Simulation summary

When Ta2Nb3N5 (space group R-3m, No. 166) is calculated with PBEsol, the volume is 10.5 Å³/atom. We ran PET-MAD-S 1.6 (machine-learned potential) on FeB-type titanium monosilicide (space group Pnma, No. 62) and found that its volume is 14.8 Å³/atom. When AlNb3 (space group Fm-3m, No. 225) is calculated with LDA, the volume is 16.7 Å³/atom. We ran PBEsol on PNbSe4 (space group Cmmm, No. 65) and found that its volume is 22.9 Å³/atom. We ran PBE+D3(BJ) on In4TeSeS2 (space group P3m1) (+1.5% biaxial strain in the (0001) plane) and found that its volume is 29.7 Å³/atom. When In6GaAlP8 (space group Pm, No. 6) is calculated with PET-OMAD-S (machine-learned potential), the volume is 24.1 Å³/atom. When Sc4GaN5 (space group R-3m, No. 166) is calculated with MACE-MPA-0+D3(BJ) (machine-learned potential), the volume is 10.8 Å³/atom. When Ni2AsSb (space group P-6m2, No. 187) (external pressure of 4 GPa) is calculated with PBE+D2, the volume is 15.2 Å³/atom. When copper(III) oxide (space group Pn-3m, No. 224) is calculated with PBEsol, the volume is 10.0 Å³/atom. When Sn2Si4C5Ge (space group Pm, No. 6) (+1% [100] uniaxial strain) is calculated with PET-OMat-S (machine-learned potential), the volume is 13.9 Å³/atom. When Na2CuF4 (space group P21/c) is calculated with PBEsol, the volume is 12.2 Å³/atom. As measured, it has a volume of 12.26 Å³/atom (diffraction). We ran PBEsol+SOC on Sc2Al2As3N (space group I4/mmm, No. 139) and found that its volume is 17.1 Å³/atom.